With r2SCAN+rVV10, we obtain for the (1 0 1) surface of monoclinic GaRu2P (space group No. 4) a surface energy of 2.19 J/m2. With r2SCAN+rVV10, we obtain for orthorhombic Zr2TlSe4 (space group No. 63) a bulk modulus of 65 GPa. With DFT-HSE06, we obtain for tetragonal LaSr12Ba4AsS16 (space group No. 87) a calculated band gap of 1.64 eV. With r2SCAN+rVV10, we obtain for orthorhombic AgLuBaTe3 (space group No. 63) a volume of 31.3 Å³/atom. Calculations on monoclinic YCaGe3 (space group No. 11) with DFT-r2SCAN yield a density of 5.08 g/cm³, a cohesive energy of 4.25 eV/atom and a states at Fermi level of 0.333 per eV per atom. With DFT-r2SCAN, we obtain for tetragonal Al2Ti6N (space group No. 139) a bulk modulus of 144 GPa. Calculations on monoclinic MnCd3Ag8Ge4Te8Se8 (space group No. 5) with r2SCAN+rVV10 yield a volume of 28.4 Å³/atom. Calculations on a dilute Cu dopant in tetragonal WV4Si3 (space group No. 140) with DFT-r2SCAN yield a heat of solution of Cu of 0.76 eV, a heat of solution of Cu at saturation of 0.77 eV, a change of volume by one atom of Cu of -3.9 Å³ and an excess of the heat at saturation over that from the element of 0.01 eV. Calculations on the (2 1 0) surface of tetragonal BeHg4Se5 (space group No. 82) with DFT-r2SCAN yield a surface energy of 0.23 J/m2. With DFT-r2SCAN, we obtain for Pa3Ge (space group I-42m) a volume of 23.5 Å³/atom. In the lab, MgS (cubic, Fm-3m) shows a formation enthalpy of -345.6 kJ/mol, or -1.791 eV/atom (298 K). With r2SCAN+rVV10, we obtain for MgS (space group P63/mmc) an energy of formation of -1.68 eV/atom. In the lab, ZnSiAs2 (I-42d) shows a band gap of 1.7 eV (chalcopyrite, 300 K, direct). Calculations on chalcopyrite ZnSiAs2 with DFT-r2SCAN yield a calculated band gap of 1.42 eV. With DFT-r2SCAN, we obtain for tetragonal Sc4GeSe3 (space group No. 139) a volume of 20.5 Å³/atom. Calculations on rhombohedral SnHPO3 (space group No. 146) with DFT-HSE06 yield a calculated band gap of 5.08 eV. With DFT-r2SCAN, we obtain for hexagonal ZrCa2O3 (space group No. 194) a net moment of 0.00 μB/atom. Calculations on orthorhombic Mo3Ga2O12 (space group No. 60) with DFT-r2SCAN yield an energy of formation of -2.08 eV/atom. Calculations on orthorhombic Ba5B3O9Br (space group No. 62) with DFT-HSE06 yield a calculated least direct gap of 5.73 eV. With DFT-r2SCAN, we obtain for monoclinic MgCa2Li2SiN4 (space group No. 12) a volume of 11.5 Å³/atom. With r2SCAN+U, we obtain for Ba3PtV4(PO4)8 (space group P1) a volume of 13.8 Å³/atom. Calculations on monoclinic Ti5Cu2O12 (space group No. 13) with r2SCAN+U+rVV10 yield a net moment of 0.00 μB/atom. Calculations on BiCoO4 (space group P2/c) with r2SCAN+U yield an energy of formation of -1.02 eV/atom. With r2SCAN+rVV10, we obtain for orthorhombic CuN2AsF6 (space group No. 19) (no spin) a volume of 13.6 Å³/atom. Experimentally, Al2MnO4 (Fd-3m) has a shear modulus of 88.7 GPa (single crystal, Brillouin scattering). Calculations on Al2MnO4 spinel (space group No. 227) with r2SCAN+U yield a shear modulus of 84 GPa and a Young's modulus of 222 GPa. Calculations on tetragonal SrLiNaGeO4 (space group No. 82) with DFT-HSE06 yield a net moment of 0.00 μB/atom.